Computed values

## wurtzite indium nitride, under biaxial strain of +2.25% in the (0001) plane, other dimensions fixed
PET-OMat-S (machine-learned potential) results
remark: without LO-TO splitting
highest optical phonon frequency at Γ: 509 cm^-1
measured: InN (F-43m): highest zone-centre phonon = 457 cm⁻¹ (film, Raman scattering)

## Nb1 Ru4 Ta1 (space group P-3m1, No. 164)
PBEsol results
remark: without LO-TO splitting
highest optical phonon frequency at Γ: 330 cm^-1

## C5H5NO3 (space group Pnma), at 1 GPa
r2SCAN+D3(BJ) results
remark: without LO-TO splitting
highest optical phonon frequency at Γ: 3224 cm^-1

## Co1 Fe3 Pt2 (space group C2/m, No. 12)
EAM (force field) results
remark: without LO-TO splitting
highest optical phonon frequency at Γ: 256 cm^-1

## Br6 K2 Pb1 (space group I4/m, No. 87)
PBEsol results
remark: without LO-TO splitting
highest optical phonon frequency at Γ: 169 cm^-1

## Al1 As1 Ni5 (space group P4/mmm, No. 123)
PET-OMat-S (machine-learned potential) results
remark: without LO-TO splitting
highest optical phonon frequency at Γ: 321 cm^-1

## Ag1 Co4 Cu1 (space group Amm2, No. 38)
PBEsol results
remark: without LO-TO splitting
highest optical phonon frequency at Γ: 267 cm^-1

## Ag1 Cs1 S3 (space group C2/c, No. 15)
PET-OMat-S (machine-learned potential) results
remark: without LO-TO splitting
highest optical phonon frequency at Γ: 420 cm^-1

## Cd1 Pb4 Se5 (space group I4/mmm, No. 139)
PBEsol results
remark: without LO-TO splitting
highest optical phonon frequency at Γ: 169 cm^-1

## CrFe (space group Pmma)
PBEsol results
remark: without LO-TO splitting
highest optical phonon frequency at Γ: 288 cm^-1

## Ca2 Co1 N1 Pt1 (space group P4/mmm, No. 123)
PBEsol results
remark: without LO-TO splitting
highest optical phonon frequency at Γ: 921 cm^-1

## Cu3 Ni1 Pt2 (space group Pmmm, No. 47)
PBEsol results
remark: without LO-TO splitting
highest optical phonon frequency at Γ: 247 cm^-1

## PbHfSe3 (space group Amm2)
PBEsol results
remark: without LO-TO splitting
highest optical phonon frequency at Γ: 220 cm^-1

## Ag2 Br1 I3 Pt1 (space group Amm2, No. 38), same cell size and shape as K2PtI3Br
PET-OMat-S (machine-learned potential) results
remark: without LO-TO splitting
highest optical phonon frequency at Γ: 221 cm^-1

## TaZnAl2 (space group I-4m2)
SevenNet-l3i5 (machine-learned potential) results
remark: without LO-TO splitting
highest optical phonon frequency at Γ: 331 cm^-1

## Sr4CaCu (space group P4/mmm)
PET-OMAD-S (machine-learned potential) results
remark: without LO-TO splitting
highest optical phonon frequency at Γ: 130 cm^-1

## Hf3 Ir4 Si4 (space group Immm, No. 71)
SevenNet-l3i5 (machine-learned potential) results
remark: without LO-TO splitting
highest optical phonon frequency at Γ: 427 cm^-1

## Se2 W5 (space group I4/mmm, No. 139)
r2SCAN+D3(BJ) results
remark: without LO-TO splitting
highest optical phonon frequency at Γ: 220 cm^-1

## Au2 K2 Sn1 Te4 (space group C222, No. 21)
PBEsol results
remark: without LO-TO splitting
highest optical phonon frequency at Γ: 179 cm^-1

## MoCo5PtAl (space group Amm2)
MACE-MPA-0 (machine-learned potential) results
remark: without LO-TO splitting
highest optical phonon frequency at Γ: 314 cm^-1

## Al4 Pb2 Pt1 Sc2 (space group I4/mmm, No. 139)
SevenNet-0 (machine-learned potential) results
remark: without LO-TO splitting
highest optical phonon frequency at Γ: 345 cm^-1

## Au1 In4 Pd5 (space group Immm, No. 71)
MACE-MPA-0 (machine-learned potential) results
remark: without LO-TO splitting
highest optical phonon frequency at Γ: 180 cm^-1

## NiCu6 (space group R-3)
EAM (force field) results
remark: without LO-TO splitting
highest optical phonon frequency at Γ: 261 cm^-1

## hafnium silicate (HfSiO4) (space group Pmmm, No. 47)
PBEsol results
remark: without LO-TO splitting
highest optical phonon frequency at Γ: 952 cm^-1
measured: HfSiO4 (I41/amd): highest zone-centre phonon = 1022 cm⁻¹ (powder, Raman spectroscopy)

## Hf2MnOs3 (space group R-3m)
PET-OMat-S (machine-learned potential) results
remark: without LO-TO splitting
highest optical phonon frequency at Γ: 283 cm^-1

## Hf1 Mo2 (space group Fd-3m, No. 227)
r2SCAN results
remark: without LO-TO splitting
highest optical phonon frequency at Γ: 334 cm^-1

## Ca1 Rb2 Sn1 Te4 (space group I-42m, No. 121)
PBEsol results
remark: without LO-TO splitting
highest optical phonon frequency at Γ: 195 cm^-1

## Au2 Nb1 Se1 (space group R-3m, No. 166)
PBEsol results
remark: without LO-TO splitting
highest optical phonon frequency at Γ: 156 cm^-1

## Pb1 Se4 Sn1 Zn2 (space group Pmmm, No. 47)
PET-OMat-S (machine-learned potential) results
remark: without LO-TO splitting
highest optical phonon frequency at Γ: 164 cm^-1

## Ir1 Mn1 Zn4 (space group Immm, No. 71)
MACE-MPA-0 (machine-learned potential) results
remark: not the ground state; without LO-TO splitting
highest optical phonon frequency at Γ: 239 cm^-1

## As3 Ga2 In4 Sb3 (space group P-4m2, No. 115)
PET-MAD-S 1.6 (machine-learned potential) results
remark: without LO-TO splitting
highest optical phonon frequency at Γ: 242 cm^-1

## GdYO4 (space group Cm)
MACE-MPA-0 (machine-learned potential) results
remark: without LO-TO splitting
highest optical phonon frequency at Γ: 873 cm^-1